With r2SCAN, we obtain for the (100) surface of CaZn2GaAl (space group Imm2) (6.1 Å film) an E_surf of 1.15 J/m².
With revTPSS, we obtain for SrCdNi6O8 (space group Pm-3) (remark: doubtful: it includes the strain energy of another functional's geometry) an enthalpy of formation of -1.00 eV/atom.
With r2SCAN, we obtain for an atomically thin sheet of MoSe3SnTe (space group Pm) (2-layer) (remark: doubtful) a vacuum work function of 5.57 eV.
Experimentally, undoped CdCu2GeS4 (orthorhombic wurtzite-like, Pmn21) has a band gap of 2.05 eV (quoted from earlier experiment). Calculations on an arsenic-for-sulfur substitution (As(S)) (site 2 of 3) in wurtzite-stannite CdCu2GeS4 (1 out of 16) with optPBE-vdW yield a calculated maximum gap around the Fermi energy of 0.383 eV and a calculated gap between the highest occupied and lowest unoccupied levels of 0.000 eV.
With PET-OMat-S (machine-learned potential), we obtain for CoPt5 (space group P-62m) a softest optical mode frequency at q = 0 (negative if unstable) of 65.49 cm⁻¹.
Calculations on Al2CdIr21 (space group Immm) with r2SCAN yield a volumetric mass density of 20.35 g/cm^3, an average nearest-neighbor distance of 2.672 Å, a lattice parameter a of 5.455 Å, a b lattice parameter of 7.690 Å, a c-axis lattice parameter of 16.35 Å and a Cd–neighbour distance averaged over the 12 closest atoms of 2.783 Å.
Calculations on a (100)-oriented Hf5N5Ti surface (space group C2/m) (4.7 Å thick layer) with PBEsol yield a calculated electronic band gap of 0.00 eV.
Calculations on a (110)-oriented Ba2O6SbTb surface (space group Fm-3m) (8.9 Å thick layer) with HSE06 yield a magnetic moment of 0.60 μB/atom.
Calculations on a (11-20)-oriented AlGa3P2Sb2 surface (space group R3m) (4.1 Å thick layer) with BEEF-vdW yield a CBM depth below vacuum of 3.85 eV.
Calculations on a (010)-oriented CdF4Ni surface (space group Cmmm) (10.4 Å thick layer) with vdW-DF2 yield an IP of 7.12 eV.
With PBEsol, we obtain for the (110) surface of MgGa5 (space group C2/m) (11.0 Å film) a vacuum work function of 4.24 eV.
Calculations on a neutral missing calcium atom (V(Ca)) (site 1 of 3) in Ag6Ca5Sr (space group P2/m) (supercell of 24 atoms) with HSE06 yield an electronic DOS in a window of about ±0.4 eV centered on the Fermi energy of 0.503 states/eV per atom.
Calculations on Ge8S5Se2Te (space group Cm) with HSE06 (remark: doubtful) yield an absorption edge at α = 10 μm⁻¹ of 0.992 eV, a reflectivity at 589 nm of 61.35 %, a refractive index n (λ = 589 nm) of 5.857, a k at 589 nm of 3.687, a refractive index n (λ = 193 nm) of 1.323 and a k at 193 nm of 2.125.
With HSE06, we obtain for a (001)-oriented CdGa2GeO6 surface (space group C2/c) (10.5 Å thick layer) an IP of 8.02 eV.
With N12, we obtain for a (010)-oriented BiSbSc2 surface (space group Pbcm) (10.8 Å thick layer) (remark: doubtful: it includes the strain energy of another functional's geometry) an E_surf of 0.80 J/m².
With PET-OMAD-S (machine-learned potential), we obtain for CsK2InBr4 (space group I4/mmm) an elastic modulus C44 of 3.36 GPa, a max. Γ phonon freq. (computed cell) of 121.6 cm⁻¹, a Poisson's ratio (Voigt–Reuss–Hill average) of 0.307, a polycrystalline longitudinal sound velocity of 2.582 km s⁻¹, an isotropic aggregate V_S of 1.363 km s⁻¹ and a Debye temperature from elastic wave velocities of 134.9 K.
With r2SCAN, we obtain for AlGa2NiRu2Ti3 (space group Amm2) an electronic DOS in a window of about ±0.4 eV centered on the Fermi energy of 0.612 states/eV per atom.
Calculations on ordered W0.5Mo0.5Ge (space group P-6m2) with HSE06 yield a calculated electronic band gap of 0.00 eV.
Calculations on a (11-20) slab of GeMoRu (ca. 8 Å thick, in the ordered crystal's own setting) with LDA yield an electronic DOS in a window of about ±0.2 eV centered on the Fermi energy of 0.903 states/eV per atom.
Calculations on a gold-for-nickel substitution (Au(Ni)) in L12 GeNi3 (4.17% Au-doped) with PBEsol yield an electronic DOS in a window of about ±0.4 eV centered on the Fermi energy of 0.598 states/eV per atom.
With HSE06, we obtain for a neutral La interstitial in Mg2La3Pt2AuIn (space group Amm2) (36-atom cell) an electronic DOS in a window of about ±0.4 eV centered on the Fermi energy of 0.520 states/eV per atom.
With r2SCAN, we obtain for a germanium-for-boron substitution (Ge(B)) (site 2 of 2) in BLiO3Zn (space group P-1) (1 out of 8) a total spin magnetic moment of the cell of 1 Bohr magnetons and a largest atomic spin magnetic moment of 0.132 Bohr magnetons.
Calculations on HfP2Sc (space group I41/amd) with r2SCAN yield a lattice parameter a of 5.251 Å, a c-axis lattice parameter of 10.55 Å, a volumetric mass density of 6.516 g/cm^3, an average nearest-neighbor distance of 2.626 Å and a shortest nearest-neighbor distance of 2.626 Å.
Calculations on Ta3Mo (space group P4/nmm) with r2SCAN+SOC yield an electronic DOS in a window of about ±0.2 eV centered on the Fermi energy of 1.070 states/eV per atom.